| compound | symmetry | case | method | remark | result | measured |
|---|---|---|---|---|---|---|
| Ir8Rh2Co | C2/m | (001) surface, 11.6 Å film | r2SCAN-L | doubtful: the run may have ended in a false, metastable or unconverged electronic or spin state | net magnetization 0.02 μ_B/atom | - |
| Zn5NiPd | P4/mmm | neutral Ni antisite on the Zn site (NiZn) (14-fold site), 28-atom cell, from the pure elements | GGA-PBEsol | - | formation energy E_f -0.24 eV | - |
| Nb4W5 | I4/mmm | (100) surface, 4.8 Å film | PBEsol+DMFT | - | highest long-lived on-site d-electron moment in the paramagnetic (PM) phase 0.194 Bohr magnetons; maximum equal-time d-shell moment 1.794 Bohr magnetons; effective mass enhancement 1.048 | - |
| CuLaSrTe3 | P21/m | - | GGA-PBEsol | - | B0 37 GPa | - |
| AlCu2Ni | Cm | neutral Cu vacancy defect (VCu) (next to 3 Al and 9 Cu), 36-atom cell, from the pure elements | r2SCAN+rVV10 | - | formation energy E_f 1.30 eV | - |
| MoWNb2 | P4/mmm | neutral Nb vacancy defect (VNb), 32-atom cell, from the pure elements | GGA-PBEsol | - | formation energy E_f 4.90 eV | - |
| Rb3OI | P63/mmc | neutral O vacancy, 30-atom cell | DD-r2SCANH | doubtful | calculated maximum gap around the Fermi energy 2.003 eV; total magnetization of the cell 0.000 Bohr magnetons | - |
| Mg3Gd2Ni2 | Cmmm | (110) surface, 7.6 Å film | HSE | - | net magnetization 2.14 μ_B/atom | - |
| Mg3BN3 (magnesium boron nitride) | P4/mmm | In atom occupying a B lattice site (InB), 1 in 8 | r²SCAN | - | ΔE_sub 5.29 eV | - |
| ZnCuCr4Se8 | F-43m | - | DFT-LDA | - | density of states within about 0.4 eV of the Fermi energy 0.336 states/eV per atom; DOS spin polarization near EF 58.24 %; maximum spin magnetic moment on a single atom 2.747 Bohr magnetons; energy relative to the composition-weighted average of CuCr2Se4 and ZnCr2Se4 in their Fd-3m forms 4.231 meV/atom | Cu0.5Zn0.5Cr2Se4 (alloy, Fd-3m): ordered moment = 2.49 μB (for Cr, low-temperature neutron diffraction) |
| Pt8In | I4/mmm | (100) surface, 12.6 Å film | r2SCAN+SOC | doubtful: it includes the strain energy of another functional's geometry | specific surface energy 2.11 J/m^2 | - |
| Nb2Pd9Sb | P4/mmm | neutral Pd vacancy (site 2 of 4), 24-atom cell | MS-PBEl | - | density of states within about 0.4 eV of the Fermi energy 0.685 states/eV per atom | - |